{"compound": "Si3C2Ge", "space_group": "Cm, No. 8", "system": "-1.5% biaxial strain in the (001) plane", "method": "r2SCAN", "density of states within about 0.4 eV of the Fermi level [states/eV per atom]": 0.126}
{"compound": "Mg2Ge3ZnS6", "space_group": "P2/m, No. 10", "system": "on the lattice of Mg2Cd3ZnS6", "method": "BLYP", "density of states within about 0.4 eV of the Fermi level [states/eV per atom]": 0.049}
{"compound": "Co3RuAg6Cu6", "space_group": "Pm, No. 6", "system": "+1% uniaxial strain along [100]", "method": "HISS", "density of states within about 0.4 eV of the Fermi level [states/eV per atom]": 0.256, "spin polarisation near the Fermi level [%]": -15.85, "largest spin moment on one atom [μB]": 2.153}
{"compound": "Sr3ZrTiRuO9", "space_group": "Amm2, No. 38", "method": "HSE06", "density of states within about 0.4 eV of the Fermi level [states/eV per atom]": 0.054, "spin polarisation near the Fermi level [%]": -100, "largest spin moment on one atom [μB]": 1.288}
{"compound": "Pd6MnNiS8", "space_group": "P2/m", "system": "+1% uniaxial strain along [100], other dimensions held", "method": "BEEF-vdW", "density of states within about 0.4 eV of the Fermi level [states/eV per atom]": 0.295, "spin polarisation near the Fermi level [%]": -18.75, "largest spin moment on one atom [μB]": 3.743}
{"compound": "Ta2Sn3Te10", "space_group": "P-3m1", "method": "LDA", "density of states within about 0.4 eV of the Fermi level [states/eV per atom]": 0.582}
{"compound": "Mg2Hg2S3Se", "space_group": "C2/m, No. 12", "method": "HLE17", "density of states within about 0.4 eV of the Fermi level [states/eV per atom]": 0.130}
{"compound": "ReW2MoSe8", "space_group": "Imm2, No. 44", "method": "r2SCAN+D3(BJ)", "density of states within about 0.4 eV of the Fermi level [states/eV per atom]": 0.220}
{"compound": "manganese silicon telluride", "space_group": "P-31c, No. 163", "method": "PBEsol", "remark": "not the ground state", "density of states within about 0.4 eV of the Fermi level [states/eV per atom]": 0.539, "spin polarisation near the Fermi level [%]": -10.42, "largest spin moment on one atom [μB]": 3.971, "measured": "ordered moment = 4.55 μB (for Mn, neutron diffraction)"}
{"compound": "TaNb7N4", "space_group": "P3m1, No. 156", "method": "LDA", "density of states within about 0.4 eV of the Fermi level [states/eV per atom]": 0.437}
{"compound": "Zr2WTi2C5", "space_group": "R3m, No. 160", "system": "R3m order with 25% unlike pairs", "method": "HSE06", "density of states within about 0.4 eV of the Fermi level [states/eV per atom]": 0.177}
{"compound": "MgCo2AsP", "space_group": "Fmm2, No. 42", "system": "Fmm2 order", "method": "r2SCAN", "density of states within about 0.4 eV of the Fermi level [states/eV per atom]": 0.386, "spin polarisation near the Fermi level [%]": 18.04, "largest spin moment on one atom [μB]": 0.671}
{"compound": "RuIrNi4Al2C", "space_group": "P4/mmm, No. 123", "system": "+3.6% uniaxial strain along [110]", "method": "LDA", "density of states within about 0.4 eV of the Fermi level [states/eV per atom]": 0.641}
{"compound": "Cd2In3MnS8", "space_group": "R-3m, No. 166", "method": "r2SCAN", "density of states within about 0.4 eV of the Fermi level [states/eV per atom]": 0.145, "spin polarisation near the Fermi level [%]": 99.58, "largest spin moment on one atom [μB]": 3.968}
{"compound": "Ti4PbN2", "space_group": "Cmcm", "system": "on the lattice of Ti4GeN2", "method": "r2SCAN", "density of states within about 0.4 eV of the Fermi level [states/eV per atom]": 0.441}
{"compound": "Ti2Al3Ir3", "space_group": "R-3m, No. 166", "method": "LDA", "density of states within about 0.4 eV of the Fermi level [states/eV per atom]": 0.468}